Computed values

formula & symmetry & functional & result & measured \\
\hline
O7SnW2 & P2/c & hybrid DFT (HSE06) & calculated lowest direct bandgap 2.53 eV; calculated SOC-corrected band gap 2.41 eV; D_calc 7.37 g cm⁻³; decomposition energy (negative if stable) 16 meV per atom & - \\
F20H4NNa3Si2 & P1 & DFT (r2SCAN) & calculated lowest direct bandgap 4.11 eV & - \\
C2MnO6Sr & P21/m & r2SCAN+U & calculated lowest direct bandgap 4.77 eV & - \\
Al2Mo4O9 & P-3c1 & hybrid DFT (HSE06) & calculated lowest direct bandgap 1.81 eV; D_calc 6.36 g cm⁻³ & - \\
BCsI4 & Pnma & hybrid DFT (HSE06) & calculated lowest direct bandgap 3.51 eV & - \\
Fe4MgO8Sr & P63/mcm & hybrid DFT (HSE06) & calculated lowest direct bandgap 4.73 eV; D_calc 4.45 g cm⁻³ & - \\
BaO6SrZr2 & Imm2 & hybrid DFT (HSE06) & calculated lowest direct bandgap 5.10 eV & - \\
Br2Se & P42/mnm & hybrid DFT (HSE06) & calculated lowest direct bandgap 1.89 eV & - \\
CuNi3O4 & I4/mmm & hybrid DFT (HSE06) & calculated lowest direct bandgap 2.69 eV; D_calc 6.85 g cm⁻³; decomposition energy (negative if stable) 57 meV per atom & - \\
Ca3AlAs3 & Pnma & DFT (r2SCAN) & calculated lowest direct bandgap 1.09 eV & - \\
AlHTe & C2/m & r2SCAN+rVV10 & calculated lowest direct bandgap 2.61 eV & - \\
O6TiW2 & Pbcn & r2SCAN+U & calculated lowest direct bandgap 1.13 eV & - \\
AlGaNi2S5 & R3m & r2SCAN+rVV10 & calculated lowest direct bandgap 1.47 eV & - \\
fergusonite LaNbO4 & C2/c & hybrid DFT (HSE06) & calculated lowest direct bandgap 5.43 eV & optical gap = 4.35 eV (from a fit that allows for excitons, at an unstated temperature, by diffuse reflectance, on a powder) \\
FeGa3O6 & P-6m2 & hybrid DFT (HSE06) & calculated lowest direct bandgap 3.20 eV & Ga1.5Fe0.5O3 (alloy, C2/m): smallest direct gap = 3.68 eV (film, doped, optical transmission) \\
CuGeIn2O6 & Pnma & r2SCAN+rVV10 & calculated lowest direct bandgap 1.41 eV & - \\
CuNaO2 & Fd-3m & hybrid DFT (HSE06) & calculated lowest direct bandgap 2.12 eV; D_calc 4.99 g cm⁻³; decomposition energy (negative if stable) 101 meV per atom & - \\
IrSbP & P21/c & hybrid DFT (HSE06) & calculated lowest direct bandgap 1.48 eV; calculated SOC-corrected band gap 1.39 eV & - \\
Cr2NiO6Zr & P2/c & r2SCAN+U+rVV10 & calculated lowest direct bandgap 2.93 eV & - \\
CsCuFe2SSe3 & Imm2 & hybrid DFT (HSE06) & calculated lowest direct bandgap 1.62 eV; calculated SOC-corrected band gap 1.28 eV & - \\
Mg2(CH2O2N)(BO3) & P21 & hybrid DFT (HSE06) & calculated lowest direct bandgap 6.15 eV & - \\
O3Rh2 & Immm & hybrid DFT (HSE06) & calculated lowest direct bandgap 0.92 eV & O3Rh2 (III, Pbca): band gap = 1.2 eV \\
AlMoO7P & P21/c & r2SCAN+rVV10 & calculated lowest direct bandgap 3.62 eV & - \\
CuMg4V2O10 & C2 & hybrid DFT (HSE06) & calculated lowest direct bandgap 2.41 eV; D_calc 3.87 g cm⁻³; decomposition energy (negative if stable) 87 meV per atom & - \\